Pb8O5(AsO4)2 (C2/m): calculated and measured properties

Volume
- calculated, DFT-r2SCAN: 18.09 Å³/atom
- lab: 17.71 Å³/atom (diffraction)